Simulation summary

LaIn5(BO3)6 (P-3) by DFT-r2SCAN => cell volume per atom 11 Å^3/atom
Hf$_{8}$Ge$_{7}$Te$_{8}$ (P-4m2), spin-paired calculation by DFT-r2SCAN => cell volume per atom 22 Å^3/atom
K$_{2}$NbSe$_{2}$ (R3m) by r²SCAN+rVV10 => cell volume per atom 28 Å^3/atom
Ba$_{4}$Sr$_{4}$Y$_{4}$Al$_{3}$SiO$_{17}$N$_{2}$F (Pm) by DFT-r2SCAN => cell volume per atom 14 Å^3/atom
Lu4C3 (I-43d) by r²SCAN+rVV10 => cell volume per atom 15 Å^3/atom
Sc$_{4}$Ru$_{2}$ZnGa (P4/mmm) by DFT-r2SCAN => cell volume per atom 17 Å^3/atom
GdGe26NSi26 (R3m, no. 160) by DFT-r2SCAN => cell volume per atom 21 Å^3/atom
K$_{2}$NbO$_{3}$F (I4mm) by DFT-HSE06 => cell volume per atom 15 Å^3/atom
Ag7Zr4O12 (P31m) by DFT-r2SCAN => cell volume per atom 16 Å^3/atom
KC$_{2}$Sb (P2$_{1}$/m) by DFT-r2SCAN => cell volume per atom 26 Å^3/atom
LiTaSiO$_{5}$ (P2$_{1}$/c) by DFT-r2SCAN => cell volume per atom 12 Å^3/atom; vs lab value: volume 11.91 Å³/atom (diffraction)
Bi6MoO9Cl6 (Pc) by r²SCAN+D4 => cell volume per atom 18 Å^3/atom
cubic LaCuO$_{3}$ by r²SCAN+U+rVV10 => cell volume per atom 11 Å^3/atom; vs lab value: LaCuO3 (P4/mmm): volume 11.59 Å³/atom (diffraction)
RbTi$_{3}$TaSi$_{6}$As$_{2}$ (Amm2) by DFT-r2SCAN => cell volume per atom 17 Å^3/atom
Ba31O30(OH)Cl (I4mm) by DFT-r2SCAN => cell volume per atom 22 Å^3/atom
Bi$_{3}$Sb$_{3}$F$_{22}$ (P1) by DFT-HSE06 => cell volume per atom 18 Å^3/atom
W$_{2}$Si$_{2}$SeS$_{7}$ (Pc) by HSE06+D3 => cell volume per atom 22 Å^3/atom
Li2ThI6 (P-31c) by r²SCAN+rVV10 => cell volume per atom 37 Å^3/atom
Cd$_{2}$ZnSe$_{3}$ (Cc) by DFT-HSE06 => cell volume per atom 27 Å^3/atom
Zn$_{2}$PCl (I-42d) by DFT-r2SCAN => cell volume per atom 22 Å^3/atom
In2N2HCl (P-3m1) by HSE06+D3 => cell volume per atom 15 Å^3/atom
BiTiRuO6 (P312) by r²SCAN+rVV10 => cell volume per atom 12 Å^3/atom
BaSrO$_{2}$ (R-3m) by DFT-r2SCAN => cell volume per atom 19 Å^3/atom
Ta$_{2}$WB$_{2}$ (P4/mbm) by DFT-r2SCAN => cell volume per atom 12 Å^3/atom